First-principles data

Compound	Space group	System	Theory	Remark	Net magnetic moment [μB/atom]	experiment
BiVBr6	-	ultrathin sheet	WC	-	0.25	-
RuPO3	-	sheet	WC	-	0.19	-
FePtNi2	Pmmm	-	WC	-	1.08	-
CrPtTe4	P-3m1, No. 164	-	SCAN	-	0.46	-
CaMnBi2	P4/nmm, No. 129	(100) biaxial strain, ε = +1.2%	LDA	-	0.00	-
Ce2YScO6	P3m1	at 4 GPa	GGA-PBE	-	0.20	-
Li2NiV3O8	P31c, No. 159	-	PBE+U	-	0.00	-
FeCo7	P4/mmm, No. 123	-1% uniaxial deformation along [100]	GGA-PBE	-	1.73	-
TiHf2NbO8	Cmm2, No. 35	sheared by +3% between the [001] and [100] axes	LDA	-	0.07	-
TiCoCuNi	P4mm, No. 99	fixed TiCoCuAl cell	GGA-PBEsol	-	0.36	-
Fe3NiB4	Imm2, No. 44	-	r²SCAN	-	0.62	-
BaCrSb2	I4/mmm	at 1.5 GPa	WC	-	0.00	-
Na5MnO4	Pmn21, No. 31	FM state	PW91	-	0.40	-
Cs3MoF6	Fm-3m, No. 225	P = 15 GPa	rSCAN	-	0.30	-
CoPtCu	P3m1, No. 156	fixed CoAgCu cell	r²SCAN	-	0.00	-
ScVW	Imma, No. 74	-	revPBE	-	0.30	-
Bi2MnFeO6	P4/mmm, No. 123	-	PW91	-	0.70	-
TiCoNiGa	P4mm, No. 99	fixed TiCoNiAl cell	r²SCAN	-	0.34	-
LiMnRhO4	Imma, No. 74	-	r²SCAN	-	0.43	-
cubic neodymium cobalt oxide	-	-	GGA-PBE	doubtful	0.29	-
SrY2CoO5	Immm, No. 71	collinear AFM, moments changing sign from one (110) plane to the next	r²SCAN	-	0.00	-
Cs2CoSiO4	Cmc21	spins alternating (001) planes	PBE+U	-	0.00	-
Mn2ZrTiO6	R3, No. 146	(0001) biaxial strain, ε = +2.4%	GGA-PBEsol	not the ground state	1.00	-
Mn3GaN	Pm-3m	+1.5% biaxial strain in the (001) plane, other dimensions held	GGA-PBEsol	-	0.62	-
iron dibromide (FeBr2)	P42/mnm, No. 136	-	rev-vdW-DF2	not the ground state	1.33	FeBr2 (P-3m1): saturation moment per atom = 1.416 μB (in a saturating field, 4.2 K, magnetization above the metamagnetic transition at 3.15 T)
GdYBr6	-	ultrathin sheet, in-plane strain: -0.5%, biaxial	GGA-PBE	-	0.88	-
sodium manganese(III) oxide (NaMnO2)	P-1, No. 2	+1% axial strain along [001] at fixed cross-section	HSE03	-	0.00	-
Hf2SiRuN4	Pmmm, No. 47	-	GGA-PBE	-	0.09	-
Cs2Cu2Cl3I3	Cm	-	AM05+U	-	0.16	-
Gd11Ni4Ag9	Cmmm, No. 65	-	PBE+U	-	3.43	-
L12 trinickel aluminide	-	P = 12 GPa	GGA-PBEsol	-	0.16	Ni3Al (L12, Pm-3m) at ambient pressure: saturation moment per atom = 0.0575 μB
Bi2RuFeO6	Pmm2, No. 25	(100) biaxial strain, ε = +0.5%	rev-vdW-DF2	doubtful	0.33	-